* UZrTa2N4 [P-3m1, no. 164]: DFT-r2SCAN mean atomic volume 11.8 Å3/atom
* CaV2Cl6 [P-31m, no. 162]: r²SCAN+U mean atomic volume 23.5 Å3/atom
* polydymite (Ni3S4): DFT-r2SCAN largest atomic magnetic moment 0.47 μ_B, J_s 0.03 T, spin polarization ratio at the Fermi energy (absolute value) 59 %
* Al3AsP2 [Cmc2_1, no. 36]: DFT-r2SCAN calculated bandgap 2.23 eV
* LaNiSn2 [Cmcm, no. 63]: DFT-r2SCAN crystallographic density D_x 7.67 g/cm^3, ΔE vs. competing phases -25 meV/atom, atomisation energy per atom 4.47 eV per atom, Fermi-level density of states 0.47 per eV per atom
* CsLa2Br4Cl [I4/mcm, no. 140]: DD-r²SCANH with spin-orbit coupling DD-r²SCANH direct–fundamental gap difference E_g,dir − E_g 0.05 eV
* UPtAs [C2/m, no. 12]: DFT-r2SCAN crystallographic density D_x 13.39 g/cm^3, atomisation energy per atom 5.68 eV per atom, Fermi-level density of states 0.571 per eV per atom
* Cr3IrN [P-4m2]: DFT-PBEsol net spin moment 0.07 μB/atom
* Se8IBr [P1, no. 1]: optB86b-vdW E_f 0.00 eV per atom
* RbAuS [Pnma]: r²SCAN+rVV10 bulk modulus B 12 GPa
* GdMo2SiC [Cmcm, no. 63]: DFT-r2SCAN crystallographic density D_x 7.92 g/cm^3, atomisation energy per atom 5.97 eV per atom, Fermi-level density of states 0.44 per eV per atom
* NaMnF5 [Immm, no. 71]: DFT-HSE06 net spin moment 0.00 μB/atom
* MgVO3 [C2/m, no. 12]: the learned potential PET-OMATPES, at its own relaxed structure and not DFT's mean atomic volume of the MLFF-optimized structure 13.94 Å3/atom, formation energy from a machine learning potential at its own optimized geometries -2.741 eV per atom, ML-potential decomposition energy (negative if stable, all structures relaxed with the same potential) 31 meV/atom [expt.: MgVO3 (Cmmm): volume 13.88 Å³/atom (diffraction)]
* CsLiBr2 [P4/nmm, no. 129]: DFT-HSE06 calculated bandgap 5.53 eV
* KInSnTe4 [I-4, no. 82]: DFT-r2SCAN crystallographic density D_x 4.48 g/cm^3, ΔE vs. competing phases 30 meV/atom, atomisation energy per atom 2.79 eV per atom
* TiTaAlC [P-3m1, no. 164]: DFT-r2SCAN mean atomic volume 14.1 Å3/atom
* ThGeSi [Cmcm, no. 63]: DFT-PBE net spin moment 0.00 μB/atom
* CoRh2Zn [P4/mmm, no. 123]: DFT-r2SCAN crystallographic density D_x 10.41 g/cm^3, ΔE vs. competing phases -4 meV/atom, atomisation energy per atom 4.50 eV per atom, Fermi-level density of states 0.44 per eV per atom
* FrFeSn2O6 [P-1, no. 2]: DFT-r2SCAN mean atomic volume 18.7 Å3/atom
* VRuGe [F-43m, no. 216]: DFT-PBEsol mean atomic volume 15.8 Å3/atom
* Li2NiO2F [Immm, no. 71]: r²SCAN+U net spin moment 0.00 μB/atom
* Al(IO3)3 [P6_3, no. 173]: DFT-HSE06 calculated bandgap 4.87 eV
* TlCuHg2Te4 [I-4, no. 82]: DFT-r2SCAN mean atomic volume 33.4 Å3/atom
* LiCaBi [Pnma, no. 62]: DFT-HSE06 calculated bandgap 1.08 eV